First-principles data

Calculations on cubic Ir7Sn (Fm-3m) with DFT (r2SCAN) yield a K0 of 330 GPa. Calculations on Co2AlGe2 (P3m1) with DFT (r2SCAN) yield a calculated bandgap of 0.00 eV. With hybrid DFT (HSE06), we obtain for Sr15CaSc32O64 (Fmm2) a calculated band gap in the presence of spin-orbit coupling of 4.46 eV. With r2SCAN+U, we obtain for triclinic MgV4O10 (P-1) an atomic volume of 12.1 Å³ per atom. Calculations on SrCaSi (Pnma) with DFT (r2SCAN) yield a ΔEf of -0.55 eV/atom. With DFT (r2SCAN), we obtain for a neutral Se vacancy in CuInGeSe4 (I-4) a change in total supercell magnetisation on introducing a vacancy of 0.00 Bohr magnetons. With DFT (r2SCAN), we obtain for a neutral N-site vacancy (VN) in monoclinic Ti8N5 (C2/m) (nitrogen chemical potential at its upper limit) an E_f of 4.33 eV. Calculations on TaZn3 (Pm-3m) with DFT (PBEsol) yield a mass density of 10.82 g/cm³, an energy relative to competing phases of 6 meV/atom and a DOS at EF of 0.30 per eV per atom. With DFT (r2SCAN), we obtain for Ag3VO4 (C2/c) (remark: no self-trapped carrier was found) a stabilization energy due to electron self-trapping of 0.00 eV. With DFT (r2SCAN), we obtain for orthorhombic CdZn2Te3 (Imm2) a shear modulus of 21 GPa and a modulus of elasticity in tension of 54 GPa. Measurements on Bi2Ge2Te5 (P-3m1) find a formation enthalpy of -210 kJ/mol (powder, 298 K, EMF of concentration cells). Calculations on trigonal Bi2Ge2Te5 with r2SCAN+rVV10 yield a ΔEf of -0.15 eV/atom. With r2SCAN+rVV10, we obtain for the CuAu-ordered GaSb0.5As0.5(112) surface an ionisation energy of 4.86 eV.